Calculated properties

GGA-PBEsol predicts that CoP (space group Pnma, No. 62) has a bulk resistivity at room temperature of 27.5 μΩ cm.
HSE06 hybrid DFT predicts that Ge5Si2C (space group P3m1, No. 156) has a mean atomic volume of 19.3 Å3/atom.
MACE-MPA-0 (machine-learned potential) predicts that AuTi2C (space group R-3m, No. 166) has a lowest q = 0 optical phonon frequency ν_opt (minus sign if imaginary) of 66.96 cm-1.
PBEsol+DMFT gives TiHf3CN3 (space group Pmm2, No. 25) a highest long-lived on-site d-electron moment in the paramagnetic (PM) phase of 0.109 μ_B, a largest instantaneous d-shell magnetic moment of 1.456 μ_B and a m*/m_band of 1.078.
LC-ωPBE+SOC predicts that Cs4Cd2SnSi (space group Amm2) (on the lattice of Cs4Zn2SnSi) has a calculated minimum vertical band gap of 4.267 eV.
vdW-DF3-opt1 predicts that 2H-WS2 (space group P6_3/mmc, No. 194) (-1% biaxial strain parallel to (0001)) has a mean atomic volume of 17.5 Å3/atom. Experiment gives unstrained WS2 (P63/mmc) a volume of 17.68 Å³/atom (diffraction).
r2SCAN meta-GGA gives wolframite-type TaGaO4 (space group P2/c, No. 13) (uniaxial [100] strain of +1%, laterally clamped) a strain energy of 1.097 meV per atom and an applied uniaxial stress (σ > 0 for tension) of 3.299 GPa.
SevenNet-l3i5 (machine-learned potential) gives HgMg2N2 (space group C2/m, No. 12) an arithmetic mean of the Voigt and Reuss shear moduli of 28.71 GPa, a Young's modulus E in the Hill approximation of 76.65 GPa, a Poisson's ratio (Voigt–Reuss–Hill average) of 0.335, an aggregate compressional wave velocity VP of 4.395 km/s, a S-wave velocity of the polycrystalline material of 2.190 km/s and a Debye temperature from elastic constants of 294.2 K.
r2SCAN meta-GGA gives VMoN (space group P3m1, No. 156) (keeping the TiVN lattice) a ρ0λ within the basal plane of 6.109 10⁻¹⁶ Ω m² and a ρλ product along [001] of 5.163 10⁻¹⁶ Ω m².
HISS gives CrNb2CN2 (space group Pm, No. 6) a mean atomic volume of 9.9 Å3/atom.
HSE06 hybrid DFT predicts that Ba2ZrPbO6 (space group Fm-3m) (-0.5% uniaxial strain along [111]) has a calculated minimum vertical band gap of 3.920 eV.
EAM (force field) gives PtPdW (space group Cmcm, No. 63) (+3.6% biaxial strain parallel to (100)) a strain energy of 34.80 meV per atom and a mean in-plane normal stress in the tension-positive convention of 9.298 GPa.
GAM gives MoIr5 (space group Cmmm) a formation energy of -0.17 eV/atom.
r²SCAN50 gives Cd2OSe (space group Fdd2, No. 43) a calculated minimum vertical band gap of 3.264 eV.
DSH predicts that Al2PBi (space group I-42d, No. 122) (uniaxial [001] strain of +3%, laterally clamped) has a calculated minimum vertical band gap of 1.588 eV.
DFT-LDA predicts that Sb2S5 (space group C2/c, No. 15) has a mean atomic volume of 22.6 Å3/atom.
optB88-vdW gives InLi2Ca (space group Fm-3m, No. 225) (keeping the CaAu2In lattice) a near-Fermi-level density of states (DOS, window half-width ≈ 0.2 eV) of 0.674 states/eV per atom and a mean Fermi velocity ⟨vF⟩ of 3.936 10⁵ m/s.
r2SCAN meta-GGA gives ordered AlAs0.2Sb0.8 (space group I-4, No. 82) (under an applied pressure of 1.5 GPa) a calculated energy gap of 1.49 eV.
r2SCAN meta-GGA predicts that Co4CuFeSc2C2 (space group I4/mmm, No. 139) (under an applied pressure of 8 GPa) has a lowest q = 0 optical phonon frequency ν_opt (minus sign if imaginary) of 77.80 cm-1.
PET-OMat-S (machine-learned potential) gives CaSn2Sb (space group P4/mmm) a lowest q = 0 optical phonon frequency ν_opt (minus sign if imaginary) of 40.44 cm-1.
SevenNet-0 (machine-learned potential) gives PtAgNaF6 (space group P312, No. 149) a mean atomic volume of 15.4 Å3/atom.
PET-OMat-S (machine-learned potential) predicts that Al2AgCo2 (space group Cm, No. 8) has a mean atomic volume of 13.6 Å3/atom.
MS2 gives RbCsTeF4Br2 (space group I-4m2, No. 119) a mean atomic volume of 30.1 Å3/atom.
rev-vdW-DF2 gives AlGaBaSe4 (space group P4/nbm, No. 125) a mean atomic volume of 29.6 Å3/atom.
rMS-RPBEl predicts that InCuMg (space group I4mm, No. 107) has a formation energy of -0.03 eV/atom.
HSE06 hybrid DFT gives Rh6La2BC (space group Fm-3m, No. 225) a near-Fermi-level density of states (DOS, window half-width ≈ 0.2 eV) of 0.293 states/eV per atom.
r2SCAN meta-GGA gives AlGa2P2As (space group I-4m2, No. 119) (under an applied pressure of 2 GPa) a ΔV/V0 of -2.222 %.
MS-B86bl gives ordered Ge0.3Si0.7 (space group R3m, No. 160) a mean atomic volume of 21.0 Å3/atom.
M11 predicts that ZrSiC2 (space group P6_3mc, No. 186) (-0.75% biaxial strain parallel to (0001)) has a calculated minimum vertical band gap of 5.899 eV.
B1WC gives Pb5SrTe6 (space group C2/m, No. 12) a calculated minimum vertical band gap of 1.631 eV.
SevenNet-l3i5 (machine-learned potential) gives BiInO4 (space group Cmmm, No. 65) (+0.75% biaxial strain parallel to (001)) a mean atomic volume of 14.1 Å3/atom.
optB86b-vdW+SOC predicts that Cd4Mo (space group Im-3m, No. 229) has a magnetic moment per atom of 0.45 μ_B/atom.